DFT results

| Formula | Space group | System | expt. | Functional | Remark | Theoretical minimum vertical band gap [eV] |
|---|---|---|---|---|---|---|
| quartz-type gallium arsenate | - | -1.5% biaxial strain parallel to (11-20) | - | PBE0@PBE | - | 5.761 |
| fluorite calcium fluoride | - | +1% biaxial strain parallel to (001) | unstrained CaF2 (Fm-3m): smallest direct gap = 12.1 eV (far-UV reflectance) | PBE0@PBE | - | 10.43 |
| HfO2 | P42/nmc | - | HfO2 (phase not stated): smallest direct gap = 5.9 eV | HSE06 | - | 6.416 |
| Sb2 Se1 Te2 | R3m, rhombohedral | uniaxial [1-100] strain of +0.5% | unstrained Sb2 Se1 Te2 (alloy, R-3m): band gap = 0.24 eV (300 K, infrared transmission) | HSE06 | - | 0.308 |
| Mg1 O3 Zn2 | P3m1, trigonal | cell parameters taken from CdZn2O3 | Mg1 O3 Zn2 (alloy, P63mc): band gap = 3.99 eV (film, optical transmission) | HSE06 | - | 2.704 |
| Al1 K1 S1 Te1 | Pmm2, orthorhombic | at a pressure of 4.5 GPa | - | PBE | doubtful: the gap is so narrow that the bands may be crossed or inverted | 0.554 |
| In2AlN3 | P3m1 | -2% biaxial strain in the (0001) plane | - | HSE06@PBE | - | 1.165 |
| Br2 Ca1 Cl2 Mg1 | Cm, monoclinic | - | - | HSE06@PBE | - | 5.782 |
| N2 Ru1 Zr1 | R-3m, rhombohedral | -1% biaxial strain parallel to (0001) | - | PBE | - | 0.656 |
| K1 La1 O6 Zr2 | I-42m, tetragonal | - | - | PBEsol | - | 3.717 |
| Bi1 C2 V1 | R3m, rhombohedral | - | - | PBE0 | - | 1.651 |
| cesium hexabromoselenate | Fm-3m, cubic | - | - | PBEsol | - | 2.046 |
| sodium tetrathiostannate | P-421c, tetragonal | +2% uniaxial deformation along [110], cell otherwise fixed | - | PBE | - | 2.076 |
| As1 Ga3 Sb2 | I-4m2, tetragonal | uniaxial [001] strain of +1.2% | - | PBEsol0 | - | 1.257 |
| ordered AlP0.5As0.5 | R3m, rhombohedral | - | - | PBE+D3 | - | 2.248 |
| CsCl-type cesium iodide | - | - | band gap = 6.37 eV | PW91 | - | 3.803 |